| Compound | Symmetry | System | Functional | Remark | Volume [Å³/atom] | experiment |
|---|---|---|---|---|---|---|
| WMo₃SeTe₇ | #156 | uniaxially strained by -1.5% along [112̄0] | rev-vdW-DF2 | - | 24.5 | - |
| Ag₂ZnSnH₈ | #156 | - | DFT-r2SCAN | - | 14.9 | - |
| HfO2 | I41/amd | - | SevenNet-l3i5+D3(BJ) (machine-learned potential) | - | 30.3 | HfO2 (P21/c): volume 11.53 Å³/atom (diffraction) |
| Pd₂In₂Bi | #156 | - | DFT-PBEsol | - | 21.5 | - |
| MnNbAs₂ | #164 | +1% (0001) biaxial strain | DFT-PBE | doubtful: it relaxed to a cell whose proportions differ from the given one's by over 8% | 17.8 | - |
| zirconium(IV) selenide | #137 | - | MACE-MPA-0 (machine-learned potential) | - | 24.4 | - |
| delta′-dititanium nitride | - | -1.6% (001) biaxial strain | GFN1-xTB (tight binding) | - | 12.1 | unstrained Ti2N (I41/amd): volume 12.58 Å³/atom (diffraction) |
| RuO2 | Fm-3m | - | DFT-PBEsol | - | 9.0 | RuO2 (P42/mnm): volume 10.45 Å³/atom (diffraction) |
| CdGeAs4O2 | P-6m2 | - | MACE-MPA-0 (machine-learned potential) | doubtful: it relaxed to a cell whose proportions differ from the given one's by over 8% | 19.2 | - |
| Sn₂Si₄CGe₅ | #8 | under an applied pressure of 2 GPa | DFT-PBE | - | 21.5 | - |
| BaSrOSe | #123 | - | DFT-PBEsol | - | 26.6 | - |
| MoNiSiGe | Pmm2 | - | DFT-PBE | - | 13.6 | - |
| SnSi₃O₈ | #12 | -3% (010) biaxial strain | PET-OMat-S (machine-learned potential) | - | 8.7 | - |
| WRu3O8 | Pmmm | +1% biaxial strain in the (001) plane | DFT-PBEsol | - | 10.7 | - |
| lanthanum lutetium oxide | #156 | +1.2% (0001) biaxial strain | TPSS | - | 14.6 | - |
| TiVO₄ | #65 | -0.75% (100) biaxial strain | PET-OMat-S (machine-learned potential) | - | 10.4 | - |
| Cs₂LiBiBr₆ | #225 | uniaxially strained by -0.5% along [111] | PBE+D3 | - | 35.4 | - |
| Ba₂MnVO₆ | #25 | - | DFT-PBEsol | - | 12.1 | - |
| CoNiB2 | Pmn21 | -1% uniaxial strain along [100] | PET-OMat-S (machine-learned potential) | - | 7.9 | - |
| cubic zirconium(III) nitride | - | - | revTPSS | - | 12.0 | volume 11.99 Å³/atom (diffraction) |
| Ba₂SrTi₃O₉ | #123 | uniaxially strained by +1% along [001] | MACE-MPA-0 (machine-learned potential) | - | 12.9 | - |
| cobalt monosilicide | #59 | - | DFT-PBE | - | 11.2 | - |
| Y₂HfGeO₇ | #8 | under an applied pressure of 5 GPa | MACE-MPA-0 (machine-learned potential) | - | 12.3 | - |
| alpha-aluminium trifluoride | - | - | SevenNet-l3i5 (machine-learned potential) | - | 11.5 | volume 10.90 Å³/atom (diffraction) |
| 4H-strontium manganese trioxide | - | - | CHGNet 0.3.0 (machine-learned potential) | not the ground state | 12.3 | volume 11.64 Å³/atom (diffraction) |
| Hf₂TiN₃ | #12 | uniaxially strained by -2% along [001] | WC | - | 10.8 | - |
| Pb₂SrHfO₆ | #225 | - | SevenNet-l3i5 (machine-learned potential) | - | 17.1 | - |
| WMoSe₄ | #51 | +1% (001) biaxial strain | PBE+D3(BJ) | - | 20.1 | - |
| PtSi | F-43m | - | DFT-PBE | - | 20.1 | PtSi (Pnma): volume 14.95 Å³/atom (diffraction) |
| rutile-type zinc(II) fluoride | - | uniaxially strained by -0.8% along [100] | DFT-PBEsol | - | 11.6 | unstrained ZnF2 (P42/mnm): volume 11.56 Å³/atom (293 K, diffraction) |
| zirconium(IV) oxide | #137 | -3% (001) biaxial strain | r2SCAN+SOC | - | 10.8 | unstrained ZrO2 (P42/nmc): volume 11.16 Å³/atom (diffraction) |
| tetragonal γ-lithium aluminium oxide | - | - | DFT-PBE | - | 10.9 | volume 10.43 Å³/atom (345 K, diffraction) |